First-principles data

GGA-PBEsol gives As on the Ge site in Cr3Si-type V3Ge (1 out of 8) a substitution energy of -0.54 eV.
LDA+U gives a (110)-oriented surface of TiVO4 (I41md) (11.4-Å-thick slab) a largest spin moment on one atom of 1.681 μB.
PET-OMAD-S (machine-learned potential) gives In4GaAlN3As3 (Cm) a volume of 19.4 Å³/atom.
PBEsol+SOC predicts that a neutral H vacancy in InHS (P-1) (24-atom cell) (remark: doubtful: differences from other cells or methods may come from unequal k-meshes, smearings or other settings) has a largest spin moment on one atom of 0.358 μB.
GGA-PBEsol predicts that a neutral Ge vacancy (6-fold site) in ZrTiGe2O8 (Cm) (36-atom cell) has a theoretical widest gap near the Fermi level of 1.756 eV and a theoretical gap between filled and empty levels of 0.016 eV.
HSE gives Sc on the Ti site in TiMo4 (R-3m) (1 out of 7) a density of states within about 0.4 eV of the Fermi level of 0.472 states/eV per atom.
mTASK predicts that a (100)-oriented surface of InGa4As4Sb (Imm2) (8.3-Å-thick slab) has an ionization energy of 4.84 eV.
HSE gives a neutral As vacancy (8-fold site) in K7TaAs4 (Pmn21) (supercell of 24 atoms) a theoretical widest gap near the Fermi level of 0.687 eV, a theoretical gap between filled and empty levels of 0.687 eV, a net spin moment of the cell of 1 μB and a largest spin moment on one atom of 0.293 μB. Experimentally, undoped K7TaAs4 (Pmn21) has a band gap of 1.8 eV.